Computed values

With LDA, we obtain for Nb5N6 [P6_3/mcm] ((11-20) in-plane biaxial strain of +3%) an a-axis length of 5.247 Å, a unit cell dimension c of 10.57 Å, a crystal density of 7.417 g cm⁻³, an average distance from each atom to its closest neighbor of 2.138 Å, a shortest Nb nearest-neighbour distance of 2.126 Å and a maximum distance from Nb to its first-shell neighbors of 2.207 Å. Experiment gives unstrained Nb5N6 (P63/mcm) a = 5.193, c = 10.38 Å (diffraction).
With PBE, we obtain for CuCdO2 [R3m] (under uniaxial strain of +0.5% in the [0001] direction) an a-axis length of 3.391 Å, a unit cell dimension c of 17.06 Å, a crystal density of 6.098 g cm⁻³, an average distance from each atom to its closest neighbor of 2.037 Å, a shortest Cu nearest-neighbour distance of 1.973 Å and a maximum distance from Cu to its first-shell neighbors of 2.024 Å.
Calculations on FeLiPO4 [Fdd2] (treated as non-magnetic) with PBE yield an a-axis length of 5.475 Å, a b-axis length of 11.07 Å, a crystal density of 3.681 g cm⁻³ and an average distance from each atom to its closest neighbor of 1.682 Å. Experiment gives FeLiPO4 (olivine, Pnma) a density of 3.6 g/cm³ (theoretical (X-ray) density).
With rev-vdW-DF2, we obtain for SnCaO2 [P4mm] an a-axis length of 3.971 Å, a unit cell dimension c of 4.443 Å, a crystal density of 4.521 g cm⁻³ and an average distance from each atom to its closest neighbor of 2.216 Å.
With PBE, we obtain for Lu2Ge2O5 [P-3m1] an a-axis length of 3.402 Å, a unit cell dimension c of 13.66 Å, a crystal density of 6.977 g cm⁻³, an average distance from each atom to its closest neighbor of 2.272 Å, a shortest Ge nearest-neighbour distance of 2.399 Å and a maximum distance from Ge to its first-shell neighbors of 2.425 Å.
With r²SCAN, we obtain for Al6Ni2PtRh3 [P4mm] an a-axis length of 2.953 Å, a unit cell dimension c of 17.81 Å, a crystal density of 8.371 g cm⁻³, an average distance from each atom to its closest neighbor of 2.542 Å, a shortest Pt nearest-neighbour distance of 2.639 Å and a maximum distance from Pt to its first-shell neighbors of 3.124 Å.
With PBEsol, we obtain for MnTe [Cmcm] ((001) in-plane biaxial strain of +1.5%) an a-axis length of 3.989 Å, a b-axis length of 7.458 Å, a unit cell dimension c of 5.808 Å, a crystal density of 7.016 g cm⁻³, an average distance from each atom to its closest neighbor of 2.770 Å and a shortest Te nearest-neighbour distance of 2.770 Å. As measured, unstrained MnTe (hexagonal, P63/mmc) has a density of 6 g/cm³ (298 K).
With PBE, we obtain for HfZrNbN3 [P-3m1] an a-axis length of 3.193 Å, a unit cell dimension c of 15.61 Å, a crystal density of 9.748 g cm⁻³ and an average distance from each atom to its closest neighbor of 2.244 Å.
Calculations on Gd3AlC [Pm-3m] with PBE yield an a-axis length of 4.938 Å, a crystal density of 7.044 g cm⁻³ and an average distance from each atom to its closest neighbor of 2.673 Å.
Calculations on FeLi2P2S6 [P312] with PBEsol yield an a-axis length of 5.943 Å, a unit cell dimension c of 6.481 Å, a crystal density of 2.714 g cm⁻³, an average distance from each atom to its closest neighbor of 2.187 Å, a shortest Li nearest-neighbour distance of 2.588 Å and a maximum distance from Li to its first-shell neighbors of 2.644 Å.
With PBE, we obtain for erniggliite (Tl2As2SnS6) (under uniaxial strain of +1% in the [0001] direction) an a-axis length of 6.759 Å, a unit cell dimension c of 7.569 Å, a crystal density of 4.823 g cm⁻³, an average distance from each atom to its closest neighbor of 2.479 Å, a shortest Tl nearest-neighbour distance of 3.211 Å and a maximum distance from Tl to its first-shell neighbors of 3.630 Å. Experiment gives unstrained Tl2As2SnS6 (P-3) a = 6.706 Å (single crystal, 293 K, single-crystal X-ray diffraction). Experiment gives unstrained Tl2As2SnS6 (erniggliite, P-3) a density of 5.24 g/cm³ (X-ray density).
With PBE, we obtain for In4S3Se3 [R32] an a-axis length of 6.836 Å, a unit cell dimension c of 18.40 Å, a crystal density of 5.301 g cm⁻³, an average distance from each atom to its closest neighbor of 2.664 Å, a shortest Se nearest-neighbour distance of 2.699 Å and a maximum distance from Se to its first-shell neighbors of 2.855 Å.
Calculations on Ti2SrBaO6 [P4mm] with PBEsol yield an a-axis length of 3.934 Å, a unit cell dimension c of 7.952 Å, a crystal density of 5.623 g cm⁻³ and an average distance from each atom to its closest neighbor of 2.082 Å.
With PBEsol, we obtain for Co8SiGe3 [P-6m2] (under 2.5 GPa pressure) an a-axis length of 3.910 Å, a unit cell dimension c of 9.782 Å, a crystal density of 9.198 g cm⁻³ and an average distance from each atom to its closest neighbor of 2.311 Å.
Calculations on Hf2ZrO6 [P-3m1] (at 2.5 GPa) with PBEsol yield an a-axis length of 3.560 Å, a unit cell dimension c of 8.721 Å, a crystal density of 9.441 g cm⁻³, an average distance from each atom to its closest neighbor of 2.176 Å, a shortest Zr nearest-neighbour distance of 2.183 Å and a maximum distance from Zr to its first-shell neighbors of 2.191 Å.
Calculations on W4SeTe7 [P3m1] (under uniaxial strain of -2% in the [1-100] direction) with rev-vdW-DF2 yield an a-axis length of 3.456 Å, a unit cell dimension c of 28.09 Å, a crystal density of 9.643 g cm⁻³, an average distance from each atom to its closest neighbor of 2.693 Å, a shortest Te nearest-neighbour distance of 2.718 Å and a maximum distance from Te to its first-shell neighbors of 2.739 Å.
With PBEsol, we obtain for PtPd2Fe [Pmmm] (under uniaxial strain of +0.8% in the [010] direction) an a-axis length of 2.696 Å, a b-axis length of 3.857 Å, a unit cell dimension c of 5.428 Å, a crystal density of 13.64 g cm⁻³, an average distance from each atom to its closest neighbor of 2.663 Å and a shortest Pt nearest-neighbour distance of 2.696 Å.
Calculations on Cu2SrO2 [I4_1/amd] ((110) in-plane biaxial strain of +1%) with r²SCAN yield an a-axis length of 5.450 Å, a unit cell dimension c of 9.941 Å, a crystal density of 5.552 g cm⁻³, an average distance from each atom to its closest neighbor of 1.973 Å, a shortest O nearest-neighbour distance of 1.846 Å and a maximum distance from O to its first-shell neighbors of 1.846 Å. In the lab, unstrained Cu2SrO2 (I41/amd) shows a = 5.48 Å (single crystal, X-ray diffraction) and a density of 5.54 g/cm³ (single crystal, X-ray density, X-ray diffraction).
With rev-vdW-DF2, we obtain for TiSeTe [P-6m2] ((0001) in-plane biaxial strain of +1.5%) an a-axis length of 3.636 Å, a unit cell dimension c of 13.02 Å, a crystal density of 5.667 g cm⁻³, an average distance from each atom to its closest neighbor of 2.697 Å, a shortest Ti nearest-neighbour distance of 2.621 Å and a maximum distance from Ti to its first-shell neighbors of 2.772 Å. Experiment gives unstrained TiSeTe (CdI2 type, P-3m1) a density of 5.79 g/cm³ (X-ray diffraction).
Calculations on CdMg2Cu3Sb4 [P-42m] (under 8 GPa pressure) with PBEsol yield an a-axis length of 5.753 Å, a unit cell dimension c of 6.526 Å, a crystal density of 6.448 g cm⁻³, an average distance from each atom to its closest neighbor of 2.583 Å, a shortest Sb nearest-neighbour distance of 2.491 Å and a maximum distance from Sb to its first-shell neighbors of 2.798 Å.
With PBE, we obtain for ZrHf2GeO8 [Pmm2] an a-axis length of 3.532 Å, a b-axis length of 3.560 Å, a unit cell dimension c of 10.68 Å, a crystal density of 8.023 g cm⁻³ and an average distance from each atom to its closest neighbor of 2.020 Å.
Calculations on Sn2Cu3Ag3 [Pmm2] ((001) in-plane biaxial strain of -1%) with PBEsol yield an a-axis length of 4.486 Å, a b-axis length of 5.706 Å, a unit cell dimension c of 5.016 Å, a crystal density of 9.720 g cm⁻³, an average distance from each atom to its closest neighbor of 2.733 Å and a shortest Cu nearest-neighbour distance of 2.683 Å.
With PBE+U, we obtain for GaGd2SbO7 [Imma] an a-axis length of 7.281 Å, a b-axis length of 7.426 Å and a unit cell dimension c of 10.38 Å.
With PBEsol, we obtain for Lu2YAlO6 [R32] an a-axis length of 5.543 Å, a unit cell dimension c of 14.61 Å, a crystal density of 7.199 g cm⁻³ and an average distance from each atom to its closest neighbor of 1.971 Å.
With PBE, we obtain for NiPtFe2 [Cmmm] (under uniaxial strain of -2% in the [001] direction) an a-axis length of 5.202 Å, a b-axis length of 7.488 Å, a unit cell dimension c of 2.594 Å, a crystal density of 12.01 g cm⁻³, an average distance from each atom to its closest neighbor of 2.594 Å and a shortest Ni nearest-neighbour distance of 2.594 Å.
Calculations on perovskite-type Mn4C ((111) in-plane biaxial strain of -3%) with PBE (remark: doubtful) yield an a-axis length of 3.726 Å, a crystal density of 7.454 g cm⁻³, an average distance from each atom to its closest neighbor of 2.008 Å, a shortest Mn nearest-neighbour distance of 1.863 Å, a maximum distance from Mn to its first-shell neighbors of 2.681 Å and a strain component in the direction normal to (111) of 2.215 %. As measured, unstrained Mn4C (Pm-3m) has a = 3.873 Å (X-ray powder diffraction).
With PBEsol, we obtain for MoP [P-6m2] an a-axis length of 3.208 Å, a unit cell dimension c of 3.174 Å, a crystal density of 7.450 g cm⁻³ and an average distance from each atom to its closest neighbor of 2.439 Å. In experiments on MoP (P-6m2), a = 3.226 Å (WC-type hexagonal, single crystal, 300 K, single-crystal X-ray diffraction) and the density is 7.34 g/cm³ (hexagonal, 298 K).
Calculations on VTi3O8 [C2/m] (under uniaxial strain of +3% in the [010] direction) with PBEsol yield an a-axis length of 9.049 Å, a b-axis length of 5.997 Å, a unit cell dimension c of 4.520 Å, a crystal density of 4.368 g cm⁻³, an average distance from each atom to its closest neighbor of 1.932 Å and a shortest Ti nearest-neighbour distance of 1.947 Å.
Calculations on rock salt LaN with PBEsol yield an a-axis length of 5.251 Å, a crystal density of 7.014 g cm⁻³, an average distance from each atom to its closest neighbor of 2.626 Å, a shortest La nearest-neighbour distance of 2.626 Å and a maximum distance from La to its first-shell neighbors of 2.626 Å. Experimentally, LaN (Fm-3m) has a = 5.293 Å (rocksalt (NaCl)) and a density of 6.73 g/cm³.
Calculations on CdAu4V [P2_1] with PBE yield an a-axis length of 4.879 Å, a b-axis length of 8.003 Å, a unit cell dimension c of 5.647 Å and a lattice parameter β (conventional cell) of 93.30 deg.
With PBEsol, we obtain for LiBi2NbO6 [Pm] (+2% biaxial strain in the (010) plane) an a-axis length of 5.495 Å, a b-axis length of 3.680 Å, a unit cell dimension c of 8.203 Å, a crystal density of 6.200 g cm⁻³, an average distance from each atom to its closest neighbor of 2.023 Å and a shortest Li nearest-neighbour distance of 1.960 Å.
With PBEsol, we obtain for AlGaIn2O6 [P-6m2] an a-axis length of 3.293 Å, a unit cell dimension c of 11.98 Å, a crystal density of 6.230 g cm⁻³ and an average distance from each atom to its closest neighbor of 1.964 Å.